compound; space group; functional; remark; result; experiment
α-Bi2Mo3O12; -; HSE06; of the electrons alone, at long wavelengths; "refractive index 2.10; birefringence 0.132"; -
CdCl2-type CoCl2; R-3m; PBEsol+U; on the crystal relaxed again in that; static dielectric constant 5.3; -
B2 HfCo; Pm-3m; r2SCAN; -; formation energy -0.43 eV per atom; formation enthalpy = -0.4436 eV/atom (298 K, direct synthesis calorimetry)
Cr2GaC; P63/mmc; optB86b-vdW; -; spin moment of Cr 0.52 μB; -